Simulation summary

| compound | space group | case | experimental value | functional | remark | result |
|---|---|---|---|---|---|---|
| hexagonal InRuSc | P-62m | - | - | PET-MAD-S 1.6 (machine-learned potential) | without LO-TO splitting | highest zone-center phonon 238 cm⁻¹ |
| tetragonal AgPtSc | P4/nmm | - | - | HSEsol+SOC | - | density of states within about 0.2 eV of the Fermi level 0.473 states/eV per atom |
| trigonal CoFe4 (10-10) surface | P-3m1 | 6.3-Å-thick slab | - | DFT (r2SCAN) | - | density of states within about 0.2 eV of the Fermi level 0.685 states/eV per atom; spin polarisation near the Fermi level -57.04 %; largest spin moment on one atom 3.147 μB |
| trigonal C6Ta4TiW | P3m1 | point defect Hf_Ta (site 2 of 4), substituted fraction x = 1/16 | - | DFT (PBEsol) | - | density of states within about 0.4 eV of the Fermi level 0.312 states/eV per atom |
| tetragonal CGa2Mn2Y | P4/mmm | neutral point defect V_C, cell size N_atoms = 24 | - | PBEsol+DMFT | - | largest lasting moment of a d shell in the paramagnet 2.143 μB; largest instantaneous moment of a d shell 2.771 μB |
| rhombohedral Bi2S4Sr3Te2 | R-3m | neutral point defect Bi_Te, 33-atom host supercell, chemical potentials taken from the elemental phases | - | r²SCAN+D3(BJ)-ATM | - | formation energy 1.45 eV |
| monoclinic CdHg2Te3 (010) surface | Cc | 13.8-Å-thick slab | - | DFT (r2SCAN) | - | mean distance to the nearest neighbour 2.793 Å; distance between the film's outermost nuclei 12.11 Å; shortest distance between two atoms 2.772 Å |
| monoclinic Nb3SeTe5 | Cm | - | - | r²SCAN+D3(BJ) | - | mean distance from Se to its 3 nearest neighbours 2.600 Å; mean distance from Te to its 3 nearest neighbours 2.797 Å |
| rhombohedral CMgTi2 | R3m | - | - | DFT (r2SCAN) | - | lattice constant a 3.094 Å; lattice constant c 22.39 Å; density 3.545 g/cm³; mean distance to the nearest neighbour 2.354 Å; shortest distance between two atoms 2.106 Å |
| Ba2SnP2 | P21/c | - | - | r²SCAN0 | - | calculated band gap 1.42 eV |
| triclinic I4InLiO12 | P-1 | nanosheet, 1-layer | bulk I4InLiO12 (P-1): band gap = 4.27 eV (optical diffuse reflectance) | GW (G₀W₀@r²SCAN) | - | calculated band gap 5.97 eV |
| hexagonal Pt2Sn3 | P6_3/mmc | point defect Cu_Pt, 25% Cu-doped | - | DFT (r2SCAN) | - | lattice constant a 4.380 Å; lattice constant c 12.88 Å; mean distance from the doped site to its 8 nearest neighbours 2.760 Å; change in volume per atom -0.957 % |
| hexagonal Ca3Sn (0001) surface | P6_3/mmc | 11.1-Å-thick slab | - | r²SCAN+SOC | - | density of states within about 0.2 eV of the Fermi level 0.664 states/eV per atom |
| MnFeGa | I4mm | - | - | PET-OMat-S (machine-learned potential) | - | shear modulus (Hill average) 86.70 GPa; Young's modulus (Hill average) 211.1 GPa; elastic constant C11 240.7 GPa; elastic constant C12 5.85 GPa; elastic constant C13 111.9 GPa; elastic constant C33 200.8 GPa |
| rhombohedral Al3Ga5N4P4 | R3m | point defect As_N (site 2 of 4), substituted fraction x = 1/12 | - | DFT (PBEsol) | - | substitution energy 0.33 eV |
| tetragonal Pt2ScZn | I4/mmm | neutral point defect V_Zn, 32-atom host supercell, chemical potentials taken from the elemental phases | - | hybrid DFT (HSE06) | doubtful: it includes the strain energy of another functional's geometry | formation energy 1.53 eV |